C5H5AgN2O2 (P21/c): theory against experiment

Volume: calculated: r2SCAN+rVV10 9.4 Å³/atom | measured: 10.01 Å³/atom (294 K, diffraction)